According to HSE06, trigonal BeCdHgSe3 (beryllium cadmium mercury selenide) (No. 156) ((0001)-plane biaxial strain: -0.5%) has an average volume per atom of 24.9 Å³ per atom.

According to rev-vdW-DF2, trigonal NbV2S2Se4 (No. 156) (AFM, alternating (11-20) planes) (remark: doubtful: the cells may differ in a second way, such as a distortion that only some of them made, so their differences needn't come from the stated change) has a density of 5.423 g/cm3.

At the r²SCAN+SOC level, CaSnS3 (Pm-3m) (at 12 GPa) shows a DOS within ~0.2 eV of EF of 0.299 states/eV per atom.

According to rVV10, tetragonal Fe2CrCSn (No. 123) (remark: doubtful) has an elastic constant C44 of 90.64 GPa, a MAE (positive for easy axis) of 0.096 meV per atom, a magnetocrystalline anisotropy energy density (positive for an easy axis) of 1.278 MJ/m³, an orbital moment m_orb of the most strongly magnetic element of 0.010 Bohr magnetons, a νH of 0.281 and a vL (polycrystal) of 6.091 km s⁻¹.

At the HSE06 level, orthorhombic intermetallic Au2Pd3NiIn2 (No. 38) shows a DOS within ~0.2 eV of EF of 0.271 states/eV per atom.

According to SCAN+rVV10, trigonal Mg2CdZnS4 (magnesium cadmium zinc sulfide) (No. 156) (P3m1 site ordering, fraction of unlike pairs = 10%) (remark: doubtful: it includes the strain energy of another functional's geometry) has a ΔEf of -1.27 eV/atom.

At the HISS level, hexagonal Zr2InN (zirconium indium nitride) (No. 194) (uniaxially strained by -0.5% along [0001]) shows an average volume per atom of 17.2 Å³ per atom.

At the LDA level, monoclinic Sn2SiGe5C2 (No. 8) ((001)-plane biaxial strain: -1%) shows a DOS within ~0.2 eV of EF of 0.102 states/eV per atom.

At the EAM (force field) level, Fe2Co3Cu3 (P-4m2) shows a minimum optical phonon frequency ω_min at the Γ point (imaginary modes negative) of 133.8 cm^-1.

According to r2SCAN, tetragonal intermetallic La2CoIn8 (No. 123) has a density of 7.659 g/cm3, a mean nearest-neighbour (NN) spacing of 3.048 Å, a lattice parameter a of 4.677 Å, a lattice parameter c of 12.44 Å and a mean La-site bond distance (CN = 12) of 3.336 Å.

At the LDA level, rhombohedral SnSi8C (No. 160) (remark: doubtful: it includes the strain energy of another functional's geometry) shows a ΔEf of 0.31 eV/atom.

According to r2SCAN, monoclinic Rb2CaZn2S4 (rubidium calcium zinc sulfide) (No. 12) has a shear modulus (VRH average) of 20.38 GPa, a modulus of elasticity (Hill average) of 50.78 GPa, a νH of 0.246, a vL (polycrystal) of 4.180 km s⁻¹ and a polycrystalline transverse sound velocity of 2.426 km s⁻¹.

According to HSE06, trirutile magnesium tantalate ((001)-plane biaxial strain: -1.5%) has an average volume per atom of 11.1 Å³ per atom. Experimentally, unstrained MgTa2O6 (P42/mnm) has a volume of 11.38 Å³/atom (diffraction).

At the revTPSS level, V8Ga4BC3 (R3m) shows a DOS within ~0.4 eV of EF of 0.517 states/eV per atom.

At the r2SCAN level, InTe (Fm-3m) (-2% uniaxial strain along [110]) shows a density of 6.699 g/cm3, a mean nearest-neighbour (NN) spacing of 3.096 Å, a minimum first-shell distance around Te of 3.096 Å, a longest Te–neighbour distance in the first coordination sphere of 3.136 Å and an average strain perpendicular to the loading direction of 0.679 %. Measurements on unstrained InTe (I4/mcm) find a density of 6.29 g/cm³ (298 K).

According to BEEF-vdW, tetragonal CdHgZnTe3 (cadmium mercury zinc telluride) (No. 107) (at 1 gigapascals) has an average volume per atom of 27.9 Å³ per atom.

According to PET-MAD-S 1.6 (machine-learned potential), monoclinic intermetallic Hf2Pd3Au4 (No. 12) (uniaxially strained by +1.6% along [010]) has an average volume per atom of 16.9 Å³ per atom.

According to N12-SX, monoclinic Y2CBrCl (No. 8) (ordered Cm structure) (remark: doubtful: it includes the strain energy of another functional's geometry) has an energy per atom referenced to the P1 atomic arrangement of -0.063 meV per atom.

According to r2SCAN, cubic intermetallic FeIrPtGa (No. 216) has a density of 15.16 g/cm3, a mean nearest-neighbour (NN) spacing of 2.632 Å, a lattice parameter a of 6.079 Å and a mean Pt-site bond distance (CN = 8) of 2.632 Å.

According to PBEsol, tetragonal LuIrSi3 (lutetium iridium silicide) (No. 107) has a density of 9.099 g/cm3, a mean nearest-neighbour (NN) spacing of 2.462 Å, a lattice parameter a of 4.113 Å, a lattice parameter c of 9.740 Å and a mean Lu-site bond distance (CN = 17) of 3.179 Å.

At the HSEsol+SOC level, cubic Ca3MgO (calcium magnesium oxide) (No. 221) shows a DOS within ~0.2 eV of EF of 0.398 states/eV per atom.

At the r2SCAN level, orthorhombic intermetallic RhNiAgIn3 (No. 38) shows an average volume per atom of 17.1 Å³ per atom.

According to PBEsol, rhombohedral MgZn6Se5Te2 (No. 160) ((0001)-plane biaxial strain: +1.6%) (remark: doubtful: the gap is so narrow that the bands may be inverted) has a harmonic mean of the directional hole effective masses of 0.293 m_0.

According to r2SCAN, HfTi7O16 (P1) (+2% uniaxial strain along [001], other dimensions held) has a harmonic mean of the directional hole effective masses of 1.581 m_0, a total energy per atom referenced to zero strain of 3.778 meV per atom and an axial stress under uniaxial loading (tensile positive) of 5.997 GPa.

At the PBEsol level, Fe7Cr6 (R-3m) (+2% biaxial strain in the (0001) plane) (remark: doubtful) shows a net magnetic moment μ of 0.27 μ_B/atom.

At the HSE06+D3 level, triclinic AlIn2Se3 (aluminum indium selenide) (No. 1) (uniaxially strained by +2.4% along [010]) shows an average volume per atom of 28.7 Å³ per atom.

According to r2SCAN, NiO2F (C2221) has a DOS within ~0.2 eV of EF of 0.512 states/eV per atom, a shear modulus (VRH average) of 51.95 GPa, a modulus of elasticity (Hill average) of 135.7 GPa, a νH of 0.306, a vL (polycrystal) of 6.176 km s⁻¹ and a polycrystalline transverse sound velocity of 3.263 km s⁻¹.

According to HSE06+D3(BJ), monoclinic C2H6Hg (No. 14) has an electron band mass of 0.89 m_0.

According to TM, tetragonal intermetallic URuGa5 (No. 123) (remark: not the ground state) has a calculated E_gap of 0.00 eV.

According to r2SCAN, Bi2Se3 (P31c) (+2% biaxial strain in the (10-10) plane) (remark: doubtful) has a harmonic mean of the directional hole effective masses of 0.654 m_0. In experiments on unstrained Bi2Se3 (R-3m), the hole mass is 0.125 m_e.

At the LDA level, orthorhombic intermetallic Nb3MoAl4 (No. 42) shows a DOS within ~0.4 eV of EF of 0.697 states/eV per atom.

At the LDA level, trigonal ScSiSe3 (No. 162) (with the lattice vectors of ScSiTe3) shows a calculated E_gap of 1.18 eV.